Within HSE06 hybrid DFT, CoPdO2 delafossite is found to have an average DOS within approximately ±0.2 eV of the Fermi level of 0.075 states/eV per atom.
monoclinic MoIrNi intermetallic (space group P21/m, monoclinic) was studied in SevenNet-l3i5 (machine-learned potential) (remark: doubtful: it relaxed to a cell whose proportions differ from the given one's by over 8%), where its cell volume per atom equals 14 Å³/atom.
Within mBEEF, cubic La6C2InSb (space group Fm-3m, cubic) is found to have an average DOS within approximately ±0.2 eV of the Fermi level of 0.471 states/eV per atom.
Within SevenNet-l3i5 (machine-learned potential), trigonal Co7SnAl4 intermetallic (space group P-3m1, trigonal) is found to have a K0 of 164 GPa.
rhombohedral SnS2 (tin sulfide) (space group R-3m, rhombohedral) (under 3 GPa) was studied in HSE06+D3(BJ), where its theoretical lowest direct band-gap energy E_dir equals 2.456 eV. As measured, SnS2 (CdI2 type, P-3m1) at ambient pressure has a smallest direct gap of 2.88 eV (single crystal, forbidden direct transitions, optical absorption).
cubic K2TaBr6 (potassium tantalum bromide) (space group Fm-3m, cubic) (ε_biax = +0.75% in the (001) plane) was studied in MS2, where its average DOS within approximately ±0.2 eV of the Fermi level equals 1.006 states/eV per atom.
monoclinic MgCdZn4Se6 (magnesium cadmium zinc selenide) (space group Cm, monoclinic) was studied in DFT (PBEsol), where its ΔHf equals -0.7 eV atom⁻¹.
trigonal TiSb2O6F2 (space group P-3m1, trigonal) was studied in r2SCAN+D3(BJ) (remark: doubtful), where its theoretical band gap equals 2.2 eV.
Within optB88-vdW, cubic Sr3CdO4 (strontium cadmium oxide) (space group Pm-3m, cubic) is found to have a cell volume per atom of 16 Å³/atom.
Within r2SCAN+D3(BJ), triclinic C15H10O2 (space group P-1, triclinic) (under 4.5 GPa) is found to have a cell volume per atom of 8 Å³/atom. In the lab, C15H10O2 (P-1) at ambient pressure shows a volume of 9.78 Å³/atom (296 K, diffraction).
Within MACE-MPA-0+D3(BJ) (machine-learned potential), trigonal ordered Ga0.5Sc0.5N (space group P-3m1, trigonal) is found to have a ΔHf of -1.1 eV atom⁻¹.
Within DFT (PBEsol), orthorhombic SmAuGe (samarium gold germanide) (space group Cmc21, orthorhombic) (ε_biax = -2% in the (0001) plane) is found to have an a-axis length of 4.347 Å, a length of lattice vector b of 7.535 Å, a unit cell dimension c of 7.977 Å, a calculated density of 10.68 g/cc, an average nearest-neighbor distance of 2.718 Å and a smallest first-neighbour distance of gold of 2.528 Å.
orthorhombic CePt intermetallic (space group Cmcm, orthorhombic) ([100] axis strained by +3.6%, remaining dimensions unchanged) was studied in DFT (PBEsol), where its average DOS within approximately ±0.2 eV of the Fermi level equals 3.456 states/eV per atom, its mean magnitude of the group velocity on the Fermi surface equals 1.149 10⁵ m/s, its electron spin polarization in an energy window around EF equals 56.50 %, its maximum spin magnetic moment on a single atom equals 0.444 μ_B, its E_strained − E_unstrained equals 12.08 meV per atom and its uniaxial tensile stress (negative in compression) equals 4.645 GPa.
Within PET-MAD-S 1.6 (machine-learned potential), tetragonal TiGeSe (space group P4/nmm, tetragonal) is found to have a K0 of 107 GPa.
orthorhombic NbPd2 intermetallic (space group Immm, orthorhombic) (under uniaxial strain of +3% in the [100] direction) was studied in CHGNet 0.3.0 (machine-learned potential), where its cell volume per atom equals 16 Å³/atom.
Within HSE06 hybrid DFT, wurtzite HgTe (space group P63mc) is found to have an E − E(P42/mnm) of -33.42 meV per atom.